Simulation summary

We ran GGA-PBEsol on InBiO$_{2}$ in P6$_{3}$/mmc, no. 194 and found that its net magnetic moment μ is 0.0 μB/atom.
We ran r²SCAN on AlBe$_{4}$Ni in F$\bar{4}$3m, no. 216 and found that its net magnetic moment μ is 0.0 μB/atom.
When tetradymite-type Sb2Te2Se in R-3m is calculated with vdW-DF3-opt2, the mass density is 6.25 g/cm3 and the energy relative to competing phases is -10 meV/atom.
When W$_{2}$HoKO$_{8}$ in C2/c, no. 15 is calculated with the study of doping limits (r2SCAN, against HSE06's band edges), the n-type Fermi-level pinning position below the conduction band edge is 0.04 eV and the lowest Fermi level attainable by p-type doping, referenced to the VBM is 1.60 eV.
When In$_{2}$Pt$_{3}$Sb in Cmcm, no. 63 is calculated with r2SCAN+rVV10, the particle elongation (Gibbs–Wulff construction) is 1.34, the ECS flatness is 1.01, the weighted surface energy γ̄ (Wulff shape) is 1.356 J m-2, the ΔE$_{f}$ (5 nm particle) is -0.370 eV/atom and the sphericity Ψ of the equilibrium particle shape is 0.94.
We ran r²SCAN on Cu$_{5}$Si in R32, no. 155 and found that its rigidity modulus is 50 GPa and its Young's modulus (Y) is 137 GPa.
When Ba6Pt in Pnma is calculated with r²SCAN, the net magnetic moment μ is 0.0 μB/atom.
We ran r²SCAN on a (201)-oriented Fe$_{3}$Mn surface in P4/mmm, no. 123 and found that its surface energy γ is 2.2 J m-2.
We ran r2SCAN+rVV10 on CaF2-type Ga$_{2}$Pt and found that its mass density is 10.75 g/cm3, its energy relative to competing phases is 10 meV/atom, its cohesive energy is 4.67 eV/atom and its total DOS at the Fermi energy is 0.35 per eV per atom.
When C5H9O2N in P21/c is calculated with r2SCAN+rVV10, the ΔH$_{f}$ is -0.4 eV/atom.
We ran r²SCAN on an interstitial Cl atom in Ga$_{2}$Ti$_{3}$N in P4$_{1}$32, no. 213 (remark: with one N atom pushed out of its site, with the framework broken) and found that its binding energy E$_{b}$ of one inserted Cl atom is -2.50 eV.
We ran r²SCAN on a (0001)-oriented Ru$_{4}$Co$_{3}$ surface in R$\bar{3}$m, no. 166 (remark: perhaps lowered by a distortion) and found that its surface energy γ is 2.6 J m-2.
Measurements on LiTa0.75Nb0.25O3 (alloy, R3c) find a band gap of 4.18 eV (diffuse reflectance). When ordered LiTa$_{0.75}$Nb$_{0.25}$O$_{3}$ in R3, no. 146 is calculated with HSE, the calculated VBM–CBM gap is 5.2 eV.
When a (110)-oriented MgLa$_{2}$BaO$_{5}$ surface in Immm, no. 71 is calculated with r²SCAN, the surface energy γ is 1.0 J m-2.
When Al2Te3 in Cc (elements: metals) is calculated with r2SCAN+rVV10 (remark: another defect is cheaper), the minimum anti-site pair energy is 3.86 eV.
We ran r²SCAN on an interstitial Be atom in ordered In$_{0.5}$Ga$_{0.5}$O in R$\bar{3}$m, no. 166 and found that its volume change on inserting one Be atom is 21.1 Å^3 and its change in total magnetic moment of the cell on adding one Be atom is 0.00 Bohr magnetons.
When a (311)-oriented C15 Fe$_{2}$Hf surface in Fd$\bar{3}$m, no. 227 is calculated with r²SCAN, the surface energy γ is 2.6 J m-2.
When CdAuCa in Pnma, no. 62 is calculated with r²SCAN, the net magnetic moment μ is 0.0 μB/atom.
When NiNa$_{2}$H$_{4}$ in I4/mmm, no. 139 is calculated with r²SCAN, the bulk elastic modulus is 25 GPa.
When AuSn3 in I-42m is calculated with r2SCAN+rVV10, the net magnetic moment μ is 0.0 μB/atom.
When Au$_{2}$SrO$_{4}$ in I4$_{1}$/a, no. 88 is calculated with r2SCAN+rVV10, the bulk elastic modulus is 115 GPa.
When interstitial Ga in In4GeSe4 in Pa-3 is calculated with the study of a defect (r2SCAN, against HSE06's band edges), the formation energy of the defect with the Fermi level at mid-gap, under growth conditions that favour it is 0.91 eV and the midgap interstitial formation energy E$_{form}$ relative to the elemental phase is 0.88 eV.
When Ho3TlC in Pm-3m is calculated with r2SCAN+rVV10, the average volume per atom is 23 A^3/atom.
We ran r²SCAN on Tl$_{2}$PdAs in R3m, no. 160 and found that its mass density is 9.22 g/cm3, its energy relative to competing phases is 8 meV/atom, its cohesive energy is 2.97 eV/atom and its total DOS at the Fermi energy is 0.24 per eV per atom.